Compound & Space group & System & Theory & Remark & Result & experimental value \\
\hline
niobium disilicide & No. 63 & - & PBEsol & without LO-TO splitting & highest zone-center phonon frequency 444 cm-1 & - \\
Pb6S3SeTe2 & No. 12 & - & r2SCAN & - & formation energy -0.6 eV/atom & - \\
CaCdAsCl & R-3m & - & rVV10 & - & mean electron effective mass 0.14 m_e & - \\
lanthanum tungsten nitride & No. 11 & at the lattice parameters of YWN3 & r2SCAN & - & lowest optical phonon at the zone centre (negative if imaginary) 83.19 cm⁻¹; mean electronic relative permittivity 7.062; long-wavelength refractive index (mean over directions) 2.658 & - \\
Se2Te & No. 5 & +1.6% axial strain in the [010] direction & r2SCAN+D3(BJ) & - & volume 29 Å³/atom & - \\
MoNNb & No. 129 & biaxially strained by +2% in the (001) plane, cell otherwise fixed & BLYP & - & density of states within about 0.2 eV of the Fermi level 0.380 states/eV per atom; energy relative to the unstrained cell 20.44 meV/atom; mean in-plane stress, positive in tension 11.54 GPa & - \\
Au5Sn & No. 155 & under 5 GPa pressure & HSE06 & - & lowest optical phonon at the zone centre (negative if imaginary) 43.71 cm⁻¹ & - \\
Al2TaZn & No. 119 & - & HSE06 & without LO-TO splitting & highest zone-center phonon frequency 370 cm-1 & - \\
Y2Rh4AlGa3 & Amm2 & - & LDA & - & calculated band gap 0.0 eV & - \\
Ga2Se3 & Pnma & - & r2SCAN+rVV10 & - & volume 26 Å³/atom & Ga2Se3 (Cc): volume 24.56 Å³/atom (diffraction) \\
GaSTi2 & No. 160 & - & AM05 & - & density of states within about 0.2 eV of the Fermi level 0.771 states/eV per atom; mean Fermi velocity 2.552 10⁵ m/s & - \\
AlGeKO4 & No. 82 & - & r2SCAN & - & volume 16 Å³/atom & - \\